Computed values

1. Cd5Se4Te in I-4, neutral Va(Se) defect, 30-atom supercell: DD-r2SCANH+SOC computed largest spacing between adjacent energy levels near the Fermi level 2.128 eV, computed E_gap (HOMO-LUMO) 2.128 eV; vs observed: CdSe0.8Te0.2 (alloy, P63mc): band gap = 1.56 eV (film, optical absorption)
2. Zn6SSe5 in Pmm2, Fe(Zn) defect (site 3 of 4), site fraction 1/24: PBEsol (remark: doubtful) computed largest spacing between adjacent energy levels near the Fermi level 0.632 eV
3. Sn3GeO8 in C222, Sb substituting for Sn (site 2 of 2), 1 in 9: TASK computed largest spacing between adjacent energy levels near the Fermi level 2.669 eV, computed E_gap (HOMO-LUMO) 0.000 eV
4. HfV2WO10 in P4, neutral O(i) defect, 28-atom supercell: DD-RSH-CAM computed largest spacing between adjacent energy levels near the Fermi level 3.452 eV, computed E_gap (HOMO-LUMO) 3.452 eV
5. Pd2Te2SeS in P21, neutral S-on-Te antisite (site 1 of 2), 24-atom cell: HSEsol+SOC computed largest spacing between adjacent energy levels near the Fermi level 0.567 eV, computed E_gap (HOMO-LUMO) 0.567 eV
6. diamond-cubic Ge in Fd-3m, Mo substituting for Ge, 1 in 54: r2SCAN+D3(BJ)-ATM computed largest spacing between adjacent energy levels near the Fermi level 0.370 eV, computed E_gap (HOMO-LUMO) 0.370 eV
7. Ge5Si7 in P2: r²SCAN computed largest spacing between adjacent energy levels near the Fermi level 0.673 eV, computed E_gap (HOMO-LUMO) 0.673 eV
8. h-tungstic oxide in P63/mcm: mTASK computed largest spacing between adjacent energy levels near the Fermi level 2.033 eV, computed E_gap (HOMO-LUMO) 2.033 eV; vs observed: WO3 (P21/c): band gap = 2.7 eV
9. LiNbCoAl in F-43m: vdW-DF-C09 computed largest spacing between adjacent energy levels near the Fermi level 0.455 eV, computed E_gap (HOMO-LUMO) 0.455 eV
10. Cu2SiS3 in Cm: HSE06 computed largest spacing between adjacent energy levels near the Fermi level 2.411 eV, computed E_gap (HOMO-LUMO) 2.411 eV; vs observed: Cu2SiS3 (phase not stated): band gap = 2.56 eV
11. matlockite-type bismuthyl bromide: HSEsol computed largest spacing between adjacent energy levels near the Fermi level 2.962 eV, computed E_gap (HOMO-LUMO) 2.962 eV; vs observed: optical gap = 2.64 eV (powder, indirect, diffuse reflectance Tauc plot)
12. tetragonal indium sulphide, Se(S) defect (site 1 of 3), site fraction 1/24: r²SCAN computed largest spacing between adjacent energy levels near the Fermi level 1.310 eV, computed E_gap (HOMO-LUMO) 1.310 eV; vs observed: undoped In2S3 (beta, tetragonal, I41/amd): band gap = 2.0 eV (single crystal, optical absorption)
13. murdochite-type Mg6MnO8: PBEsol computed largest spacing between adjacent energy levels near the Fermi level 2.236 eV, computed E_gap (HOMO-LUMO) 2.236 eV
14. magnesium boron nitride in P63/mmc: HSE06 computed largest spacing between adjacent energy levels near the Fermi level 2.474 eV, computed E_gap (HOMO-LUMO) 2.474 eV
15. GdO2 in C2/m, S(O) defect (4-fold site), site fraction 1/16: HSE06 computed largest spacing between adjacent energy levels near the Fermi level 4.715 eV, computed E_gap (HOMO-LUMO) 4.715 eV, total magnetization of the cell 56 μ_B, largest local magnetic moment (spin contribution) 6.948 μ_B
16. Sn2PtSe6 in P-31m: B3LYP computed largest spacing between adjacent energy levels near the Fermi level 1.950 eV, computed E_gap (HOMO-LUMO) 1.950 eV